When WCrO6 (Cmm2) (on the lattice of WMoO6) is calculated with GGA-PBE (remark: doubtful), the calculated electronic band gap is 0.94 eV.

We ran PW91 on delafossite CuInO2 (R-3m) and found that its calculated electronic band gap is 0.27 eV.

When VSSe (P3m1) (in the NbSSe lattice) is calculated with PBE+D3(BJ), the average nearest-neighbor distance ⟨dNN⟩ is 2.442 Å and the V-site bond length averaged over the 6 nearest neighbours is 2.456 Å.

When Mg4SSe2Te (P3m1) is calculated with PET-MAD-S 1.6 (machine-learned potential) (remark: without LO-TO splitting), the maximum zone-center phonon frequency (no LO-TO splitting) is 372 cm^-1.

When CsCl-type IrAl (under an applied pressure of 8 GPa) is calculated with vdW-DF-C09, the volume is 13.1 Å3/atom.

We ran EAM (force field) on TaMoCo4 (F-43m) and found that its isotropic shear modulus μ (Hill approximation) is 71.13 GPa, its VRH-averaged elastic modulus E is 188.7 GPa, its elastic constant C11 is 254.6 GPa, its elastic constant C12 is 145.0 GPa, its elastic constant C44 is 84.67 GPa and its Poisson's ratio from the Hill-averaged bulk and shear moduli is 0.327.

We ran r²SCAN on Al4PAs2Sb (P3m1) (in the Ga4PAs2Sb lattice) and found that its isotropic shear modulus μ (Hill approximation) is 41.35 GPa, its VRH-averaged elastic modulus E is 104.8 GPa, its elastic constant C11 is 135.3 GPa, its elastic constant C12 is 49.83 GPa and its elastic constant C13 is 36.01 GPa.

When a nanosheet of Ta2Te3S (in the Mo2Te3S lattice) is calculated with GGA-PBEsol (remark: doubtful), the work function φ is 4.95 eV.

When Cd2SnGeO6 (R3) is calculated with SevenNet-l3i5 (machine-learned potential), the elastic constant C44 is 25.83 GPa, the Poisson's ratio from the Hill-averaged bulk and shear moduli is 0.359, the longitudinal sound velocity vl (polycrystalline) is 5.327 km/s, the speed of sound (shear waves, polycrystal) is 2.501 km/s and the elastic Debye temperature θD is 358.9 K.

We ran GGA-PBE on Ge3C (Cm) and found that its volume is 17.7 Å3/atom.

When LiI (P63mc) (+2.4% biaxial strain in the (0001) plane) is calculated with GGA-PBE, the unit-cell parameter a is 4.675 Å, the unit cell dimension c is 7.245 Å, the D_calc is 3.241 g/cm^3, the average nearest-neighbor distance ⟨dNN⟩ is 2.800 Å, the shortest I nearest-neighbour distance is 2.800 Å and the longest I bond length in the first coordination shell is 2.822 Å. Measurements on LiI (P63mc) find a = 4.514, c = 7.311 Å (film, X-ray diffraction). Measurements on unstrained LiI (NaCl structure, Fm-3m) find a density of 4.061 g/cm³ (298 K, X-ray density, X-ray diffraction).

We ran B3PW91 on InAlAsSb (Pm) (remark: doubtful: the run may have ended in a false, metastable or unconverged electronic or spin state) and found that its calculated electronic band gap is 0.20 eV.

We ran LDA on MoSSe (P-6m2) (+0.75% biaxial strain in the (0001) plane) and found that its ΔE vs. the undeformed cell is 1.593 meV/atom and its mean biaxial stress (tension positive) is 1.926 GPa.

We ran GGA-PBEsol on FeAuGa2 (P4/mmm) and found that its D_calc is 11.64 g/cm^3, its average nearest-neighbor distance ⟨dNN⟩ is 2.547 Å, its unit-cell parameter a is 2.829 Å, its unit cell dimension c is 6.991 Å and its Au-site bond length averaged over the 14 nearest neighbours is 2.954 Å.

We ran GGA-PBE on HfSiC2 (P3m1) and found that its K0 is 168 GPa.

When ZrGe2SiTe8 (C2/m) is calculated with r²SCAN, the electronic density of states near the Fermi level (within about 0.4 eV) is 0.524 states/eV per atom.

We ran GGA-PBEsol on GaSc4N5 (I4/m) and found that its volume is 10.9 Å3/atom.

We ran rev-vdW-DF2 on AlB5N6 (Amm2) (under an applied pressure of 1 GPa) and found that its longest B bond length in the first coordination shell is 1.541 Å and its dilatation ΔV/V is -2.635 %.

When RuCoPtSi6 (I4mm) is calculated with GGA-PBE, the D_calc is 6.563 g/cm^3, the average nearest-neighbor distance ⟨dNN⟩ is 2.384 Å, the unit-cell parameter a is 3.859 Å, the unit cell dimension c is 17.79 Å and the Pt-site bond length averaged over the 8 nearest neighbours is 2.516 Å.

When Sr2NiWS6 (Fm-3m) is calculated with PET-OMat-S (machine-learned potential), the K0 is 69 GPa.

We ran vdW-DF-cx on FeNiBr4 (C2/m) and found that its magnetization M is 1.00 Bohr magnetons per atom.

When BaB6 (Pm-3m) (+3% (111) biaxial strain, out-of-plane dimension fixed) is calculated with GGA-PBE (remark: doubtful: so small a gap may close between the k-points), the calculated electronic band gap is 0.03 eV.

We ran PET-OMAD-S+D3(BJ) (machine-learned potential) on antifluorite K2Te and found that its volume is 41.2 Å3/atom. In the lab, it shows a volume of 45.15 Å³/atom (diffraction).

We ran PET-OMAD-S (machine-learned potential) on Sr3HfTiO7 (I4mm) (uniaxial strain ∥ [100]: -1.2%) and found that its ΔE vs. the undeformed cell is 1.692 meV/atom and its axial stress under uniaxial loading (tensile positive) is -3.324 GPa.